First-principles data

HSE06 run on Cs2ZrO3 in Cmcm finished: formation energy = -2.49 eV/atom
r²SCAN+U run on Cu2CoO4 in No. 227 finished: formation energy = -0.82 eV/atom
r²SCAN run on Hf3CuGa3 in No. 12 finished: formation energy = -0.52 eV/atom
HSE06 run on orthorhombic CaTiO3 in Pnma finished: formation energy = -3.27 eV/atom; vs lab value: formation enthalpy -1658.5 kJ/mol, or -3.4379 eV/atom (298 K)
r²SCAN+rVV10 run on SbSBr (antimony sulfide bromide) in No. 62 finished: formation energy = -0.52 eV/atom
r²SCAN run on Mn (manganese metal) in No. 217 finished: formation energy = 0.12 eV/atom; vs lab value: Mn (β, P4332): formation enthalpy 2 kJ/mol (298 K)
r²SCAN+rVV10 run on Na2CuP in No. 63 finished: formation energy = -0.45 eV/atom
r²SCAN run on Mg2CdSe3 in No. 9 finished: formation energy = -1.23 eV/atom
r²SCAN run on Ba3Ga2O5F2 in No. 139 finished: formation energy = -2.91 eV/atom
r²SCAN run on G-phase Ti6Co7Al16 finished: formation energy = -0.49 eV/atom
r²SCAN run on ZrSb12O20 in No. 197 finished: formation energy = -1.49 eV/atom
r²SCAN run on Mn2CoGe in No. 44 finished: formation energy = -0.14 eV/atom
r²SCAN run on NaAlSiO4 in No. 11 finished: formation energy = -2.85 eV/atom; vs lab value: NaAlSiO4 (nepheline, P63): formation enthalpy -2094.7 kJ/mol (298 K)
r²SCAN+rVV10 run on Hg2Cd2ZnTe5 in C2 finished: formation energy = -0.37 eV/atom
HSE06+D3 run on Zn2TeS in No. 115 finished: formation energy = -0.69 eV/atom
r²SCAN run on pyrite-type nickel disulphide finished: formation energy = -0.43 eV/atom; vs lab value: formation enthalpy -131.4 kJ/mol (298 K)
r²SCAN run on alpha-silver aluminum oxide finished: formation energy = -2.19 eV/atom
r²SCAN run on CaFe2Si2 in I4/mmm finished: formation energy = -0.35 eV/atom
r²SCAN run on SiTeS in C2/m finished: formation energy = -0.40 eV/atom
r²SCAN run on Y3VO6 in R-3 finished: formation energy = -3.56 eV/atom
HSE06+D3 run on Cd2ZnTe2Se in No. 36 finished: formation energy = -0.56 eV/atom
r²SCAN run on kagome Fe3Sn2 finished: formation energy = 0.07 eV/atom
r²SCAN+rVV10 run on TiAsTe in No. 71 finished: formation energy = -0.79 eV/atom
r²SCAN run on Zr2Al3 in No. 43 finished: formation energy = -0.57 eV/atom; vs lab value: formation enthalpy -298 kJ/mol (orthorhombic Al3Zr2 type (oF40), 298 K, solution calorimetry in liquid Al)